Q: What does DFT-HSE06 give for BaSrCa5Bi2SiO6 (Amm2)?
A: The calculated minimum direct energy gap is 1.43 eV.

Q: What does r²SCAN+rVV10 give for Cs2CaMgF6 (Pm-3m)?
A: The calculated minimum direct energy gap is 8.11 eV.

Q: What does HSE06+D3 give for BiScS3 (R-3, rhombohedral)?
A: The calculated minimum direct energy gap is 2.48 eV, the calculated band gap with SOC is 1.54 eV, the density is 5.03 g/cm^3 and the E_compound − E_competing phases is 72 meV/atom.

Q: What does DFT-HSE06 give for LiReO4 (P-1)?
A: The calculated minimum direct energy gap is 5.47 eV.

Q: What does DFT-HSE06 give for zinc telluride (ZnTe) (F-43m, cubic)?
A: The calculated minimum direct energy gap is 2.32 eV.
Experimentally, it has a band gap of 2.26 eV.

Task: estimate the DFT-HSE06 result for La2GaAlO6 (R-3, rhombohedral).
Answer: calculated minimum direct energy gap 5.84 eV

Task: estimate the DFT-HSE06 result for ordered GaSe0.25S0.75 (P6_3/mmc, hexagonal).
Answer: calculated minimum direct energy gap 2.79 eV, calculated band gap with SOC 2.76 eV, density 3.73 g/cm^3 and E_compound − E_competing phases 4 meV/atom

Q: What does r²SCAN+rVV10 give for Cs2Sc4O7 (C2/m, monoclinic)?
A: The calculated minimum direct energy gap is 4.42 eV.

Q: What does DFT-HSE06 give for Hg2ScIn3Sn2S12 (Imm2, orthorhombic)?
A: The calculated minimum direct energy gap is 1.93 eV.

Task: estimate the DFT-HSE06 result for Al2H6B3C3P5O20 (Cc, monoclinic).
Answer: calculated minimum direct energy gap 6.56 eV, density 2.32 g/cm^3 and E_compound − E_competing phases 40 meV/atom

Q: What does DFT-HSE06 give for Cs2Zn5Te6 (P-4m2, tetragonal)?
A: The calculated minimum direct energy gap is 1.72 eV.

Task: estimate the DFT-HSE06 result for LiLa2CoO6 (R-3, rhombohedral).
Answer: calculated minimum direct energy gap 2.02 eV

Q: What does DFT-HSE06 give for TiGeO4 (P3_121, trigonal)?
A: The calculated minimum direct energy gap is 6.35 eV, the density is 2.98 g/cm^3 and the E_compound − E_competing phases is 39 meV/atom.

Task: estimate the DFT-HSE06 result for cubic BaVO3.
Answer: calculated minimum direct energy gap 1.81 eV

Task: estimate the DFT-HSE06 result for BaNb8O14 (Pbam).
Answer: calculated minimum direct energy gap 0.86 eV

Q: What does DFT-HSE06 give for Cu3Ga3Si5P8S4 (I-4, tetragonal)?
A: The calculated minimum direct energy gap is 1.96 eV, the density is 3.51 g/cm^3 and the E_compound − E_competing phases is 20 meV/atom.

Task: estimate the DFT-HSE06 result for Mn2Sc2O7 (Fd-3m).
Answer: calculated minimum direct energy gap 2.95 eV

Q: What does DFT-HSE06 give for Sr2GeO4 (I4/mmm)?
A: The calculated minimum direct energy gap is 5.01 eV and the calculated band gap with SOC is 4.59 eV.

Task: estimate the r²SCAN+rVV10 result for HgBeO2 (P-1, triclinic).
Answer: calculated minimum direct energy gap 1.60 eV

Task: estimate the DFT-HSE06 result for SnP4O11 (C2/m).
Answer: calculated minimum direct energy gap 5.64 eV and calculated band gap with SOC 5.57 eV

Q: What does DFT-HSE06 give for kappa-Ga2O3 (Pna21)?
A: The calculated minimum direct energy gap is 4.29 eV, the density is 6.12 g/cm^3 and the E_compound − E_competing phases is 21 meV/atom.
In the lab, it shows a smallest direct gap of 5.0 eV (ε (κ)). In the lab, Ga2O3 (corundum, R-3c) shows a density of 6.44 g/cm³ (calculated from unit cell).

Q: What does DFT-HSE06 give for SrHfO3 (Pnma)?
A: The calculated minimum direct energy gap is 5.87 eV, the calculated band gap with SOC is 5.76 eV, the density is 7.64 g/cm^3 and the E_compound − E_competing phases is -46 meV/atom.
In the lab, it shows a density of 7.6 g/cm³ (orthorhombic perovskite). In the lab, SrHfO3 (Pnma) shows a band gap of 6.1 eV (film, spectroscopic ellipsometry).

Q: What does DFT-HSE06 give for Rb7Cu5Nb4O4Te12 (P4_2/mcm, tetragonal)?
A: The calculated minimum direct energy gap is 1.38 eV and the calculated band gap with SOC is 1.36 eV.

Q: What does DFT-HSE06 give for Ge4Se3S (Pmn21)?
A: The calculated minimum direct energy gap is 1.19 eV.

Q: What does DFT-HSE06 give for CsGa3Te4 (P2/m, monoclinic)?
A: The calculated minimum direct energy gap is 1.37 eV.

Task: estimate the DFT-HSE06 result for Cu2Mg8S9 (P-31m).
Answer: calculated minimum direct energy gap 3.58 eV

Task: estimate the DFT-HSE06 result for BiVO4 (P-4).
Answer: calculated minimum direct energy gap 3.30 eV

Q: What does DFT-HSE06 give for MnTi4O10 (I41/a)?
A: The calculated minimum direct energy gap is 3.45 eV.

Task: estimate the r²SCAN+rVV10 result for NaLi3TiTeSe3 (Pnma, orthorhombic) (without spin polarization).
Answer: calculated minimum direct energy gap 2.18 eV

Q: What does DFT-HSE06 give for ordered Sr0.8Ca0.2O (C2/m, monoclinic)?
A: The calculated minimum direct energy gap is 5.00 eV.

Q: What does HSEsol give for Rb13NaMgGe16 (P21/c)?
A: The calculated minimum direct energy gap is 1.98 eV, the calculated band gap with SOC is 1.98 eV, the density is 3.43 g/cm^3 and the E_compound − E_competing phases is 1 meV/atom.

Task: estimate the DFT-HSE06 result for Cd2InAsTe2 (Pmn2_1, orthorhombic).
Answer: calculated minimum direct energy gap 0.94 eV and calculated band gap with SOC 0.71 eV